DFT results

Formula & Symmetry & System & Functional & Remark & Result & experiment \\
\hline
Sr2Au2Zn3Si3 & C2 & - & PET-OMat-S (machine-learned potential) & - & formation energy from the elements -0.36 eV per atom & - \\
SnNi & #198 & - & BEEF-vdW & - & DOS near EF (about ±0.2 eV) 0.482 states/eV per atom & - \\
CuPd2 & #139 & in the unit cell of Au2Cu & DFT-PBEsol & - & DOS near EF (about ±0.2 eV) 1.499 states/eV per atom; mean Fermi velocity ⟨vF⟩ 2.609 10⁵ m/s; polarization-averaged intraband plasma energy 5.490 eV; ab-plane unscreened plasma frequency 5.639 eV; free-carrier plasma energy in the c direction 5.179 eV; ρ0λ averaged over transport directions 7.615 10⁻¹⁶ Ω m² & - \\
r-BN & R3m & +2% uniaxial strain along [11-20] & rev-vdW-DF2 & without LO-TO splitting & highest Γ-point phonon frequency 1316 1/cm & unstrained BN (rhombohedral, ABC stacking, R3m): highest zone-centre phonon = 1366 cm⁻¹ (powder, Raman spectroscopy) \\
ScCsS2 & #15 & - & TASK & - & calculated smallest direct gap 3.790 eV & - \\
Ti3S5Se & #8 & - & TASK & - & calculated energy gap 0.20 eV & - \\
Zn3Ca2S4Te & #160 & - & DFT (r2SCAN) & - & formation energy from the elements -1.19 eV per atom & - \\
Co5NbTi4 & #123 & - & DFT-PBEsol & - & net spin moment 0.18 Bohr magnetons per atom & - \\
Al4YMg & #71 & - & rVV10 & doubtful: it includes the strain energy of another functional's geometry & formation energy from the elements -0.26 eV per atom & - \\
AlAgTaTi & #47 & in the unit cell of TiTaRuAl & HISS & - & DOS near EF (about ±0.2 eV) 0.691 states/eV per atom; mean Fermi velocity ⟨vF⟩ 5.163 10⁵ m/s & - \\
ZnMg5S3Se3 & #146 & - & r²SCAN+rVV10+SOC & - & formation energy from the elements -1.44 eV per atom & - \\
Cu2Nb & #191 & - & DFT (r2SCAN) & - & DOS near EF (about ±0.2 eV) 0.298 states/eV per atom; mean Fermi velocity ⟨vF⟩ 5.330 10⁵ m/s; polarization-averaged intraband plasma energy 4.838 eV; ab-plane unscreened plasma frequency 2.589 eV; free-carrier plasma energy in the c direction 7.537 eV; ρ0λ averaged over transport directions 16.06 10⁻¹⁶ Ω m² & - \\
AgTi2ZrN & #123 & -1% [110] uniaxial strain & DFT (r2SCAN) & - & average volume per atom 15.3 A^3/atom & - \\
ScSi2NbO8 & #82 & - & DFT-PBEsol & - & orientationally averaged refractive index in the long-wavelength limit 2.268; optical birefringence (extraordinary minus ordinary) -0.050 & - \\
KLi2VO4 & I-42m & at 2.5 GPa & DFT (r2SCAN) & without LO-TO splitting & highest Γ-point phonon frequency 842 1/cm & - \\
HgAg2GeTe4 & #121 & in the unit cell of Ag2HgSnTe4 & PET-OMat-S (machine-learned potential) & - & lowest Γ-point phonon frequency excluding acoustic modes (imaginary reported as negative) 27.98 1/cm & - \\